## monoclinic InGa2AlAs4 (Cm), +1.5% [001] uniaxial strain, lateral dimensions fixed
LDA results
mean electron mass: 0.03 m_e

## NiSi2 (Fm-3m), -1.6% uniaxial strain along [001]
GFN1-xTB (tight binding) results
volume: 15 Å³/atom
expt.: unstrained NiSi2 (Fm-3m): volume 13.17 Å³/atom (diffraction)